Computed values

PbB₂O₃F₂ in P31m, sheet, 1-layer slab by TPSS (remark: doubtful) => IP 10.88 eV
Cd2HgS2Te in Imm2, (010) surface, 12.9 Å film by optB86b-vdW => IP 5.20 eV
ordered GeS₀.₅Se₀.₅ in Pmc2₁, sheet, 2-layer slab by rev-vdW-DF2 (remark: doubtful) => IP 4.76 eV; vs experiment: GeS0.5Se0.5 (alloy, Pnma): ionisation energy 5.6 eV (XPS)
(010) ordered Sr₀.₅Ca₀.₅O₂ surface in C2/m, 7.1 Å thick film by HSE06 => IP 4.40 eV
(001) α-gadolinium(III) sulfide surface, 7.5 Å thick film by TM => IP 6.72 eV
CaBiS2Br in C2/m, (100) surface, 13.2 Å film by LDA => IP 5.79 eV
(100) barium zinc oxide surface in Pnma, 6.0 Å thick film by PBEsol+D3(BJ) => IP 2.71 eV
silver manganese oxide (AgMnO₂) in C2/m, (100)-oriented surface, 10.7 Å thick film by PBEsol (remark: not the ground state) => IP 4.58 eV